First-principles data

GaAlB2N4 (Amm2, No. 38) / HSE06@PBE / calculated lowest direct bandgap: 4.556 eV
YScN2 (P4/mmm, No. 123), -4.5% [100] uniaxial strain / DFT-HSE06 (remark: doubtful: the step to a band edge, which was taken from another method's bands, may not hold here) / calculated lowest direct bandgap: 0.740 eV
CuGaO2 (Pna21), -0.5% biaxial strain in the (100) plane / DFT-HSE06 / calculated lowest direct bandgap: 1.318 eV; vs lab value: unstrained CuGaO2 (Pna21): band gap 1.47 eV (powder, diffuse reflectance absorption edge)
InOBr (Pmmn, No. 59), +1.5% [010] uniaxial strain / HSE06@PBE / calculated lowest direct bandgap: 3.175 eV
Tl2LiInCl6 (P4/mmm) / HSE06@PBE / calculated lowest direct bandgap: 2.633 eV
B2NP (R3m, No. 160), +3% equibiaxial strain in (0001) / GW (G0W0 from PBE) / calculated lowest direct bandgap: 2.188 eV
SnGeSi2O8 (Cmm2, No. 35) / HSE06@PBE / calculated lowest direct bandgap: 4.377 eV
Hf3GeO8 (Pmm2, No. 25), at 3 gigapascals / HSE06@PBE / calculated lowest direct bandgap: 3.736 eV
Li8S3O (Pm-3m, No. 221), +2.25% equibiaxial strain in (001) / PBE0@PBE / calculated lowest direct bandgap: 4.625 eV
CsO (Immm, No. 71), at 4 gigapascals / HSE06@PBE / calculated lowest direct bandgap: 3.613 eV
Pb3ZrSn2O9 (P4mm, No. 99), at the lattice parameters of Pb3ZrTi2O9 / DFT-HSE06 / calculated lowest direct bandgap: 3.992 eV
CaCl2-type CaBr2 (Pnnm), +2.4% biaxial strain in the (100) plane / B3LYP / calculated lowest direct bandgap: 6.165 eV
CaHF (F-43m, No. 216) / GW (G0W0 from PBE) / calculated lowest direct bandgap: 8.490 eV
Sn2Ge2SeTe3 (Cm, No. 8) / DFT (LDA) / calculated lowest direct bandgap: 0.432 eV
MoW3S8 (Imm2, No. 44), -1.6% equibiaxial strain in (001) / GFN1-xTB (tight binding) / calculated lowest direct bandgap: 1.700 eV; vs lab value: Mo0.25W0.75S2 (alloy, P63/mmc): band gap 2.27 eV (1 layer, 300 K, scanning tunnelling spectroscopy)
Tl2CO3 (P6_3/mcm, No. 193) / DFT-r2SCAN / calculated lowest direct bandgap: 1.400 eV
MgZnO2 (Cmmm, No. 65) / HSE06@PBE / calculated lowest direct bandgap: 3.677 eV; vs lab value: MgZnO2 (alloy, P63mc): band gap 4.5 eV (film)
Y2InGaO6 (P-6m2, No. 187), +1.2% shear deformation between [11-20] and [0001] / PBE0@PBE / calculated lowest direct bandgap: 4.692 eV
SrSnS3 (Pnma), +4.5% uniaxial strain along [100], other dimensions held / PBE+D3(BJ) / calculated lowest direct bandgap: 0.889 eV
B3Al2Sb5 (I-4m2, No. 119), +1% equibiaxial strain in (001) / r²SCAN0 / calculated lowest direct bandgap: 1.396 eV
ZrSn2S6 (C2/m, No. 12), -2.25% equibiaxial strain in (001) / GW (G0W0 from PBE) / calculated lowest direct bandgap: 2.211 eV
Mg2SSe (P-4m2, No. 115) / DFT (LDA) / calculated lowest direct bandgap: 2.605 eV
InAlO3 (R3m, No. 160), at the lattice parameters of GaAlO3 / DFT-PBEsol / calculated lowest direct bandgap: 1.378 eV
CsTlBrF2 (Imm2) / DFT-PBE / calculated lowest direct bandgap: 2.528 eV